Simulation summary

Compound, Symmetry, Case, experiment, Functional, Remark, Result
chalcopyrite lithium selenoindate, -, -, LiInSe2 (Pna21): thermal conductivity 4.9 W/(m K) (295 K), DFT (PBEsol), -, lowest optical phonon at the zone centre (negative if imaginary) 57.69 cm⁻¹; mean lattice thermal conductivity at 300 K 5.324 W/(m K); lattice thermal conductivity across the c axis at 300 K 4.806 W/(m K); lattice thermal conductivity along the c axis at 300 K 6.361 W/(m K); mean lattice thermal conductivity at 300 K with a single isotope of each element 5.424 W/(m K)
TiRhCu, C2/c, -, -, DFT (PBEsol), -, lowest optical phonon at the zone centre (negative if imaginary) 67.12 cm⁻¹
Hg2MgZn3S6, Cm, -, -, DFT (PBEsol), -, transverse speed of sound in a polycrystal 2.073 km/s; elastic Debye temperature 248.7 K; hole mass (harmonic mean over directions) 0.338 m_e
Hf2CN4, P-3m1, -, -, DFT (PBEsol), -, static dielectric constant 17
layered perovskite Rb2MgF4, -, -, -, vdW-DF2, -, formation energy -3.5 eV per atom
AgHg2GaTe4, I-42m, -, -, r2SCAN meta-GGA, -, lattice constant a 6.462 Å; lattice constant c 12.66 Å; density 6.843 g/cm³; mean distance to the nearest neighbour 2.714 Å; shortest distance from Te to its first shell of neighbours 2.646 Å; longest distance from Te to its first shell of neighbours 2.840 Å
Sr2EuCaMg2, I4/mmm, -, -, r2SCAN meta-GGA, not the ground state, calculated band gap 0.0 eV
Al5N2P3, Imm2, -, -, HISS, -, volume 16 Å³ per atom
Er2ScInO, P4/mmm, -, -, HSE06 hybrid DFT, doubtful, volume 20 Å³ per atom
ZrV2NbN4, P4/mmm, -, -, SevenNet-0 (machine-learned potential), not the ground state, bulk modulus 335 GPa
MnCo2Sn, Fm-3m, -, -, mBEEF, -, calculated band gap 0.0 eV
InB3N2Sb2, P-4m2, -, -, AM05, doubtful: it includes the strain energy of another functional's geometry, formation energy 0.6 eV per atom
NiCuAg3, Cm, -, -, OFR2, -, volume 14 Å³ per atom
MgCdSeS, Pmm2, -0.75% biaxial strain parallel to (001), -, DFT (PBEsol), -, "energy relative to the unstrained cell 1.118 meV/atom; mean in-plane stress, positive in tension -1.074 GPa"
Li2TeI3Br3, Cm, -, -, HSE06+D3, -, volume 33 Å³ per atom
Cu2Ga2STe3, C2, +1% biaxial strain parallel to (001), -, HSE06 hybrid DFT, -, calculated band gap 1.4 eV
In4AlGaN6, Pm, -, -, GFN1-xTB (tight binding), -, lowest optical phonon at the zone centre (negative if imaginary) 61.74 cm⁻¹
PtAl7, Fmmm, -, -, DFT (PBEsol), -, volume 15 Å³ per atom
ThCr2Si2-type GdIr2Si2, -, "+2% biaxial strain in (001), no Poisson relaxation", -, HSE06 hybrid DFT, -, calculated band gap 0.0 eV
Si5C, P3m1, +0.8% biaxial strain parallel to (0001), -, Tersoff (force field), without LO-TO splitting, highest zone-center phonon 833 cm⁻¹
La2Ni2SiP, P-6m2, -, -, DFT (PBEsol), -, formation energy -1.0 eV per atom
lanthanum sulfofluoride (LaSF), P-6m2, -, -, PBEsol+D3(BJ), -, formation energy -3.2 eV per atom
Hg2ZnSSe2, P3m1, -, -, M06-SX, -, calculated smallest direct gap 0.454 eV
HfTeH2, I4mm, -, -, r2SCAN meta-GGA, -, electron effective mass 0.41 electron masses
CdHgZn2S4, Cm, -0.75% uniaxial strain along [010], -, sX-LDA, -, calculated smallest direct gap 1.702 eV
LiHfRhPb, F-43m, -, -, DFT (PBEsol), -, static dielectric constant 30
MgTiPdIn, F-43m, -, -, DFT (PBEsol), -, "elastic constant C44 62.56 GPa; Drude plasma energy (mean over directions) 3.955 eV; resistivity times mean free path, ρλ (mean over directions) 13.89 10⁻¹⁶ Ω m²; Poisson's ratio (Hill average) 0.386"
Mg2PbSnSe4, P2/m, -, -, DFT (PBEsol), -, volume 24 Å³ per atom
SrTiSi2O7, Cmcm, "[001] axis strained by +1.5%, remaining dimensions unchanged", -, SevenNet-l3i5 (machine-learned potential), -, "energy relative to the unstrained cell 2.298 meV/atom; uniaxial stress, positive in tension 3.769 GPa"
zinc-blende magnesium selenide, -, +3% biaxial strain parallel to (001), -, r2SCAN+D3(BJ), without LO-TO splitting, highest zone-center phonon 277 cm⁻¹
Al5P3O3, Pmm2, -, -, DFT (PBEsol), -, bulk modulus 82 GPa
Zr7In, Fm-3m, -, -, DFT-LDA, doubtful: it includes the strain energy of another functional's geometry, formation energy -0.1 eV per atom